Computed values

orthorhombic Na2TaNbO6 (Pmm2) | LAK (remark: doubtful) | directionally averaged hole effective mass (harmonic mean) 1.663 m_e
orthorhombic Pb2SbVO6 (Pmm2), +0.5% [010] uniaxial strain | GGA-PBEsol | magnetic moment 0.1 μB per atom
BaCuAlH6 (F-43m) | revTPSS | density of electronic states g(E) within roughly 0.2 eV on either side of the Fermi level 0.053 states/eV per atom
orthorhombic KLaSn2O6 (Cmmm), using the KLaTi2O6 cell parameters | GGA-PBEsol | polycrystalline shear modulus in the Voigt-Reuss-Hill approximation 111.5 GPa | polycrystalline Young's modulus (Hill) 295.2 GPa | ν (Hill average) 0.323 | longitudinal wave velocity of the polycrystalline aggregate 7.696 km s⁻¹ | speed of sound (shear waves, polycrystal) 3.932 km s⁻¹
hexagonal NbFe6Si6 (P6/mmm) | GGA-PBEsol | V/N 12 Å^3/atom
2H-aluminium phosphide | GGA-PBE | directionally averaged hole effective mass (harmonic mean) 0.440 m_e
hexagonal PtAu (P-6m2), +1.5% (0001) biaxial strain | GGA-PBEsol | V/N 16 Å^3/atom
cubic ordered Ge0.125Sn0.875 (P-43m) | optB88-vdW | calculated band gap 0.0 eV
cubic Pb2SnTiO6 (Fm-3m), pressurized to 4.5 GPa | GGA-PBEsol | cell length a 7.928 angstrom | mass density 9.025 g/cc | mean nearest-neighbour (NN) spacing 2.117 angstrom | minimum first-shell distance around Sn 2.030 angstrom | longest Sn–neighbour distance in the first coordination sphere 2.030 angstrom | change in cell volume -2.382 %
KTlBr2 (P-3m1), on the lattice of KTlI2 | LDA | calculated band gap 3.0 eV
ReO3-type tungstic oxide | WC | K0 245 GPa; vs experiment: WO3 (P21/c): bulk modulus 27 GPa
monoclinic Ag3In4Sn (Pm) | GGA-PBE | formation energy from the elements 0.0 eV atom⁻¹
rhombohedral PtNiCu3 (R3m), +3% (0001) biaxial strain | EAM (force field) | total energy per atom referenced to zero strain 15.01 meV/atom | mean in-plane stress σ∥ (positive = tensile) 6.066 GPa
Au4V2O7 (P-3m1) | PET-MAD-S 1.6 (machine-learned potential) | V/N 13 Å^3/atom
trigonal Sr3Nb2VO9 (P-3m1) | PBE+U | formation energy from the elements -3.2 eV atom⁻¹
rhombohedral CuZnSn2O6 (R3), pressurized to 8 GPa | GGA-PBE | calculated band gap 0.0 eV
rhombohedral ordered Ta0.4Nb0.6As (R-3m) | PET-OMAD-S (machine-learned potential) | formation energy from the elements -0.2 eV atom⁻¹
tetragonal SnSi5Ge6 (P-4m2) | PET-OMAD-S (machine-learned potential) | polycrystalline shear modulus in the Voigt-Reuss-Hill approximation 38.44 GPa | polycrystalline Young's modulus (Hill) 97.55 GPa | elastic tensor component C11 130.2 GPa | elastic tensor component C12 30.62 GPa | elastic tensor component C13 50.97 GPa | elastic tensor component C33 107.5 GPa
orthorhombic KO3Cl (Pnma) | LDA | calculated minimum direct band gap 5.290 eV; vs experiment: KO3Cl (P21/m): band gap 8.0 eV (reflection and photoemission yield spectra)
ScLaInAlO6 (R3) | SevenNet-l3i5 (machine-learned potential) | elastic tensor component C44 67.77 GPa | ν (Hill average) 0.294 | longitudinal wave velocity of the polycrystalline aggregate 6.503 km s⁻¹ | speed of sound (shear waves, polycrystal) 3.514 km s⁻¹ | ΘD (elastic) 508.4 K
trigonal In4ScYAs5N (P3m1) | GGA-PBEsol | V/N 27 Å^3/atom
Fe2CoNi2 (R-3m), -1.5% biaxial strain in the (0001) plane | MACE-MPA-0 (machine-learned potential) | total energy per atom referenced to zero strain 6.225 meV/atom | mean in-plane stress σ∥ (positive = tensile) -6.050 GPa
cubic zirconium (Fm-3m) | PW91 | density of electronic states g(E) within roughly 0.2 eV on either side of the Fermi level 1.417 states/eV per atom | average Fermi velocity 5.129 10⁵ m/s | Drude plasma energy ħω_p averaged over directions 6.920 eV | directionally averaged resistivity–mean free path product 5.683 10⁻¹⁶ Ω m²
cubic cadmium(II) selenide (Fm-3m) | GGA-PBE | average Fermi velocity 4.233 10⁵ m/s
monoclinic CoNiGeSi (Pm), -1% (001) biaxial strain | LDA | density of electronic states g(E) within roughly 0.4 eV on either side of the Fermi level 0.356 states/eV per atom | total energy per atom referenced to zero strain 2.380 meV/atom | mean in-plane stress σ∥ (positive = tensile) -3.232 GPa
tetragonal TaGeSi (I4mm), -0.75% (001) biaxial strain | GGA-PBE | density of electronic states g(E) within roughly 0.2 eV on either side of the Fermi level 0.279 states/eV per atom | average Fermi velocity 7.577 10⁵ m/s | total energy per atom referenced to zero strain 2.003 meV/atom | mean in-plane stress σ∥ (positive = tensile) -2.689 GPa
orthorhombic Fe2Co3Pt3 (Fmmm) | r²SCAN | density of electronic states g(E) within roughly 0.2 eV on either side of the Fermi level 0.508 states/eV per atom | spin polarization P close to the Fermi level -52.34 % | largest on-site spin moment 3.290 μ_B
monoclinic CdHg5S6 (C2) | LDA (remark: doubtful: it relaxed to a cell whose proportions differ from the given one's by over 8%) | formation energy from the elements -0.4 eV atom⁻¹
monoclinic In2Ga2P3Sb (Pm) | PET-MAD-S 1.6 (machine-learned potential) | polycrystalline shear modulus in the Voigt-Reuss-Hill approximation 32.33 GPa | polycrystalline Young's modulus (Hill) 82.49 GPa | ν (Hill average) 0.276 | Vickers hardness (empirical model) 4.881 GPa | longitudinal wave velocity of the polycrystalline aggregate 4.627 km s⁻¹ | speed of sound (shear waves, polycrystal) 2.574 km s⁻¹
hexagonal SnReS4 (P-6m2), pressurized to 1 GPa | rVV10 | calculated band gap 0.0 eV
MgCdZn4O6 (P3m1) | GGA-PBEsol (remark: doubtful: it includes the strain energy of another functional's geometry) | formation energy from the elements -1.6 eV atom⁻¹
CuAl3 (C2/m) | PET-OMAD-S (machine-learned potential) | polycrystalline shear modulus in the Voigt-Reuss-Hill approximation 34.63 GPa | polycrystalline Young's modulus (Hill) 92.22 GPa | ν (Hill average) 0.331 | longitudinal wave velocity of the polycrystalline aggregate 5.803 km s⁻¹ | speed of sound (shear waves, polycrystal) 2.914 km s⁻¹ | ΘD (elastic) 397.1 K